Calculated properties

Formula	Space group	System	Functional	Remark	Result	measured
Zr2Ti2Si3Ge	P1	Ga at the Si position (site 2 of 3), substituted fraction x = 1/12	DFT (PBEsol)	-	substitutional energy 0.3 eV	-
aluminium tantalate	C2/m	(110)-oriented surface, slab thickness = 10.9 Å	DFT (PBE)	-	calculated minimum direct band gap 3.823 eV	-
In2SeS	R3m	freestanding sheet, 1L nanosheet	DFT (LDA)	-	CBM effective mass 0.20 m_e	-
MnVO4	Cmmm	(100) surface, 9.4 Å film	DFT (PBEsol)	-	average distance from each atom to its closest neighbor 1.836 Å; distance between the top and bottom atomic planes of the slab 8.792 Å; minimum atomic pair distance r_min 1.726 Å	-
GaAlO3	-	(100)-oriented slab, film thickness ~12 Å, plane indexed on the ordered lattice, Sc replacing the outermost Al atoms	DFT (PBE)	-	calculated minimum direct band gap 3.580 eV	-
β-Ga2Se3	Cc	(010) surface, 11.7 Å film	DFT (PBEsol)	-	γ_surf 0.4 J m-2	-
FeCo6Pt7	P4/mmm	Pb at the Pt position (site 3 of 4), 7.14% Pb-doped	DFT (PBE)	-	average DOS within approximately ±0.4 eV of the Fermi level 1.147 states/eV per atom; spin polarisation of the electronic states near the Fermi level -60.75 %; total spin moment per cell 32.54 μ_B; maximum local spin moment 2.993 μ_B	-
TiNbN2	P-6m2	(11-20)-oriented surface, slab thickness = 7.3 Å	DFT (PBEsol)	-	workfunction 4.0 eV	-
GaAl6Sb7	I-4m2	neutral Sb vacancy defect (site 1 of 4), 28-atom cell, chemical potentials of the pure elements	DFT (PBEsol)	-	formation enthalpy 2.6 eV	-
Ge2BiSb3Te8	Cm	freestanding sheet, thickness of 2 layers	optB88-vdW	doubtful	CBM depth below vacuum 4.3 eV	-
YPtCu4	F-43m	-	DFT (LDA)	-	a-axis lattice constant 6.869 Å	-
HfMoSi	Pnma	(001) surface, 12.2 Å film	DFT (PBEsol)	-	average distance from each atom to its closest neighbor 2.561 Å; distance between the top and bottom atomic planes of the slab 10.55 Å; minimum atomic pair distance r_min 2.470 Å	-
Cs2Zn2B2AsP3O16	P1	-	MACE-MPA-0 (machine-learned potential)	-	ΔEf -2.3 eV per atom	-
TaNbW2As8	Cm	-	PET-OMAD-S (machine-learned potential)	-	ΔEf -0.3 eV per atom	-
Ga2TeSe	R3m	-	PBE+D3(BJ)	-	mean atomic volume 27 A^3/atom	-
α-Ti	P63/mmc	(0001) surface, 20.9 Å film	DFT (r2SCAN)	-	calculated bandgap energy 0.0 eV	bulk Ti (P63/mmc): band gap = 0 eV (a metal, no gap)